Calculated properties

2H-tungsten diselenide, +3.6% biaxial strain in the (0001) plane / HSE06@PBE / computed band gap E$_{g}$: 1.20 eV; vs observed: unstrained WSe2 (P63/mmc): band gap 1.2 eV (indirect)
SrGa$_{2}$Sn$_{2}$ (Imm2) / DFT-r2SCAN / computed band gap E$_{g}$: 0.00 eV
CdSnGe$_{2}$O$_{7}$ (C2) / DFT (LDA) / computed band gap E$_{g}$: 1.86 eV
Cd2SSe (Cm), +1% biaxial strain in the (100) plane, other dimensions held / PBE0 / computed band gap E$_{g}$: 2.30 eV
CaMgGe (F-43m), -1% biaxial strain in the (111) plane / GW (G0W0@PBE) / computed band gap E$_{g}$: 1.06 eV
GeSi$_{3}$ (P3m1), -1.2% biaxial strain in the (0001) plane / GW (G0W0@PBE) / computed band gap E$_{g}$: 0.87 eV
wurtzite zinc sulfide, -1.2% biaxial strain in the (0001) plane / DFT (LDA) / computed band gap E$_{g}$: 1.84 eV; vs observed: unstrained ZnS (2H, P63mc): band gap 3.91 eV (2 K, gap at Gamma)
Cs$_{2}$Sn$_{2}$Cl$_{3}$Br$_{3}$ (P-4m2) / DFT (LDA) / computed band gap E$_{g}$: 0.42 eV; vs observed: CsSnCl1.5Br1.5 (alloy, Pm-3m): band gap 2.26 eV (diffuse reflectance)
Ca$_{2}$HgH$_{6}$ (I4/mmm) / HSEsol / computed band gap E$_{g}$: 0.00 eV
zirconium tetrachloride (P2/c) / HSE06@PBE / computed band gap E$_{g}$: 5.18 eV
Cd3S2Te (P3m1), -2% biaxial strain in the (0001) plane / DFT-PBE / computed band gap E$_{g}$: 0.00 eV
Li$_{2}$PbAl (P4/mmm) / DFT-PBE / computed band gap E$_{g}$: 0.00 eV